* tetragonal HfCr₂N₃ (I4/mmm): DFT-PBEsol formation energy -1.0 eV per atom
* cubic Ba₂Ta₂O₇ (Fd3̄m): DFT-PBE volume 15 Å³ per atom
* tetragonal HfGeO₄ (P4̄m2): DFT-PBE formation energy -2.3 eV per atom
* LiCuBr₂, free-standing 2D crystal, uniaxial strain of -1% in the sheet plane, transverse to the shortest primitive vector: DFT (LDA) (remark: doubtful: the reference from which the result counts may be unsound) ionization energy 5.7 eV
* ZrTiO4 (P21212), -0.5% biaxial strain in the (010) plane: DFT-PBE (remark: without LO-TO splitting) highest zone-center phonon 766 cm⁻¹; vs experimental value: unstrained ZrTiO4 (zirconium titanate, Zr/Ti disordered, Pbcn): highest zone-centre phonon 790 cm⁻¹ (powder, Raman spectroscopy)
* tetragonal ordered In₀.₄Ga₀.₆As (I4̄m2), +2.25% strain along the [110] axis, no transverse cell relaxation: DFT-PBEsol lowest optical phonon at the zone centre (negative if imaginary) 45.62 cm⁻¹
* monoclinic NaLiTaNbO₆ (C2), -0.5% uniaxial strain parallel to [001]: PET-OMAD-S (machine-learned potential) volume 13 Å³ per atom
* cubic ordered GaP₀.₂₅As₀.₇₅ (P4̄3m), lattice parameters set to In₄PAs₃ values: PET-OMat-S (machine-learned potential) (remark: without LO-TO splitting) highest zone-center phonon 233 cm⁻¹
* CrTiHfN3 (P3m1), -1.2% uniaxial strain along [0001]: DFT-PBEsol mean transverse strain 0.319 %
* cubic AgCu₂Sn (Fm3̄m), +4.5% biaxial (111) strain at constant perpendicular cell length: LDA (VWN) calculated band gap 0.0 eV
* hexagonal InBN₂ (P6̄m2): vdW-DF (remark: doubtful: it relaxed to a cell whose proportions differ from the given one's by over 8%) volume 16 Å³ per atom
* cubic Ca₂SbPO₆ (Fm3̄m), pressurized to 4 GPa: DFT-PBE (remark: without LO-TO splitting) highest zone-center phonon 794 cm⁻¹
* monoclinic ordered Si₀.₅Ge₂.₅Sb₄ (Pm): DFT (LDA) density of states within about 0.4 eV of the Fermi level 0.341 states/eV per atom
* triclinic Na₂H₄NiSe₂O₁₀ (P1̄), +2% biaxial (100) strain at constant perpendicular cell length: DFT-PBE mean distance to the nearest neighbour 1.562 Å, shortest distance from Se to its first shell of neighbours 1.655 Å, longest distance from Se to its first shell of neighbours 1.705 Å
* LaYO3 (C2/m), -2% biaxial strain in the (001) plane: DFT-r2SCAN lattice constant a 13.30 Å, lattice constant b 3.759 Å, lattice constant c 6.625 Å, density 6.273 g/cm³, mean distance to the nearest neighbour 2.290 Å, shortest distance from O to its first shell of neighbours 2.162 Å
* monoclinic Sb₆Se₂Te₇ (C2/m): rev-vdW-DF2 volume 32 Å³ per atom